First-principles data

Calculations on CsScMo2O8 (No. 164) with DFT-r2SCAN yield a net magnetic moment μ of 0.00 μ_B/atom.

With DFT-r2SCAN, we obtain for Sc3GeN2 (No. 164) a net magnetic moment μ of 0.00 μ_B/atom.

Calculations on YCuW2O8 (No. 13) with r2SCAN0 yield a volume per atom of 12.2 Å³/atom. When YCuW2O8 (P2/c) is measured, the volume is 12.21 Å³/atom (diffraction).

With r2SCANh, we obtain for ScB3O6 (No. 5) a calculated E_g of 5.84 eV.

Calculations on Ti5As3 (No. 62) with DFT-r2SCAN yield a net magnetic moment μ of 0.00 μ_B/atom.

With r2SCAN+U, we obtain for Li2Ni2GaAlO6 (No. 5) a calculated E_g of 3.91 eV.

Calculations on Nd2RuAl3 (No. 194) with r2SCAN+rVV10 (remark: 4f moments left out) yield a net magnetic moment μ of 0.00 μ_B/atom.

With DFT-HSE06, we obtain for alpha-MnMoO4-type CrVO4 (No. 12) a calculated smallest valence-to-conduction band separation at the same k-point of 3.68 eV.

Calculations on Ge2Te3 (No. 162) with DFT-HSE06 yield a volume per atom of 30.9 Å³/atom.

With r2SCAN+U, we obtain for Cs2NiO2 (No. 139) a volume per atom of 26.3 Å³/atom.

Calculations on Li6Y(BO3)3 (0 1 0) (No. 14) with DFT-r2SCAN yield an E_surf of 0.68 J/m^2.

With r2SCAN, Reuss's bound at 300 K, we obtain for Y3PbC (No. 221) a bulk modulus (Reuss bound) at 300 K calculated with r²SCAN of 80.0 GPa.